DFT results

When TiWSi3C5 in P3m1 (-1.6% uniaxial strain parallel to [11-20]) is calculated with DFT-PBEsol, the volume is 11.2 Å^3/atom.

We ran HISS+SOC on V3Mo in P4/mmm and found that its volume is 13.5 Å^3/atom.

As measured, unstrained InP (F-43m) has a volume of 25.41 Å³/atom (diffraction). When wurtzite InP in P6_3mc (+1% uniaxial strain parallel to [1-100]) is calculated with PBEsol+D3, the volume is 25.5 Å^3/atom.

When VAlC2 (vanadium aluminum carbide) in P3m1 is calculated with DFT-r2SCAN, the volume is 10.9 Å^3/atom.